Calculations on HfZrGe2O8 in I-4 (+1% (001) biaxial strain) with DFT-PBE yield a mean atomic volume of 10.8 A^3/atom.

When unstrained Sn3PO4F3 (R3) is measured, the volume is 17.34 Å³/atom (diffraction). Calculations on Sn3PO4F3 in R3 (+1.6% [1-100] uniaxial strain) with DFT-PBE yield a mean atomic volume of 19.0 A^3/atom.